PBEsol gives Na3Li3CdBr8 (C2/m) a bulk modulus of 21 GPa. PBE gives AlSc3N4 (Pm-3m, No. 221) a bulk modulus of 204 GPa. SevenNet-0+D3(BJ) (machine-learned potential) predicts that Hg2Zn4Se5Te (P3m1) has a bulk modulus of 53 GPa. MACE-MPA-0 (machine-learned potential) gives VNb5N6 (P-6, No. 174) a bulk modulus of 266 GPa. GFN1-xTB (tight binding) gives ZrS3 (P21/m) (remark: doubtful: it relaxed to a cell whose proportions differ from the given one's by over 8%) a bulk modulus of 54 GPa. MACE-MPA-0 (machine-learned potential) gives Ir2WHfO8 (Pmmm, No. 47) a bulk modulus of 218 GPa. SevenNet-l3i5 (machine-learned potential) gives Co12IrFe (R-3, No. 148) a bulk modulus of 140 GPa. SevenNet-l3i5 (machine-learned potential) predicts that Al7P4As3 (R3m, No. 160) has a bulk modulus of 79 GPa. LDA predicts that SnSi2Ge3 (P3m1, No. 156) has a bulk modulus of 73 GPa. EAM (force field) predicts that FeCoNi (P3m1) has a bulk modulus of 156 GPa. As measured, FeCoNi (alloy, Fm-3m) has a bulk modulus of 177 GPa (from single-crystal sound velocities). PET-OMat-S (machine-learned potential) predicts that TiZrMoHfO8 (P2, No. 3) has a bulk modulus of 169 GPa. PET-MAD-S 1.6 (machine-learned potential) gives Nb5VSn2 (P-4m2) a bulk modulus of 138 GPa. PET-MAD-S 1.6+D3(BJ) (machine-learned potential) gives Al2PSb (Cm, No. 8) a bulk modulus of 64 GPa. PET-MAD-S 1.6 (machine-learned potential) predicts that NbSi3C4 (R3m, No. 160) has a bulk modulus of 204 GPa. MACE-MPA-0 (machine-learned potential) gives Na2LiSbO4 (P-6m2) a bulk modulus of 61 GPa. PBE gives In2AgKSe4 (I-4, No. 82) a bulk modulus of 29 GPa. PBE gives rock-salt tin telluride a bulk modulus of 41 GPa. As measured, it has a bulk modulus of 37.8 GPa (isotropic average of measured elastic constants). PBEsol gives ReMo3 (P4/mmm, No. 123) a bulk modulus of 309 GPa. PET-OMat-S (machine-learned potential) gives Y2Sc3AlN6 (Cm) a bulk modulus of 166 GPa. MACE-MPA-0 (machine-learned potential) predicts that MnVSi4 (C2/m, No. 12) has a bulk modulus of 194 GPa. SevenNet-0 (machine-learned potential) gives GaBi2InO6 (R3, No. 146) a bulk modulus of 95 GPa. MACE-MPA-0 (machine-learned potential) predicts that PdPtSi2 (Pmn21, No. 31) has a bulk modulus of 165 GPa. PBE+D3(BJ) gives Ga2In2SSe3 (P3m1, No. 156) a bulk modulus of 29 GPa. MACE-MPA-0+D3(BJ) (machine-learned potential) gives ZrSnS4 (P2/m) a bulk modulus of 47 GPa. Stillinger-Weber (force field) predicts that Hg2Cd2SeTe3 (P3m1, No. 156) has a bulk modulus of 44 GPa. MACE-MPA-0+D3(BJ) (machine-learned potential) gives Hf4As2O4BrCl (P1, No. 1) a bulk modulus of 126 GPa. rigid-ion Morse (force field) gives SnGeSi4O12 (C2, No. 5) a bulk modulus of 30 GPa. PET-MAD-S 1.6 (machine-learned potential) gives MoWC (P21212, No. 18) a bulk modulus of 294 GPa. LDA predicts that Ge7C (P-43m, No. 215) has a bulk modulus of 89 GPa. PET-OMat-S (machine-learned potential) predicts that SnNiAg2 (Pmn21, No. 31) has a bulk modulus of 98 GPa. PET-OMAD-S (machine-learned potential) gives In4Ga4Sb3AsBi4 (R3m, No. 160) a bulk modulus of 41 GPa. PET-OMat-S (machine-learned potential) predicts that Fe (Fm-3m) has a bulk modulus of 108 GPa. As measured, Fe (bcc, Im-3m) has a bulk modulus of 160 GPa.